Calculated properties

Ge9Si2C5 (space group Pm) was studied in DFT (r2SCAN) (remark: doubtful: it includes the strain energy of another functional's geometry), where its ΔEf equals 0.67 eV atom⁻¹.
Within PET-OMAD-S (machine-learned potential), A15 V3Ge (space group No. 223) is found to have a cell volume per atom of 13.0 Å³ per atom. In experiments on it, the volume is 13.48 Å³/atom (diffraction).
Within DFT (r2SCAN), PdIr (space group R-3m) (-1.2% biaxial strain in the (0001) plane) is found to have an electronic density of states near the Fermi level (within about 0.2 eV) of 1.232 states/eV per atom, an average Fermi velocity of 4.061 10⁵ m/s, an energy difference ΔE with respect to the unstrained lattice of 7.641 meV per atom and an average in-plane stress (tensile positive) of -7.044 GPa.
CoCu (space group No. 166) was studied in WC, where its magnetic moment per atom equals 0.82 Bohr magnetons per atom.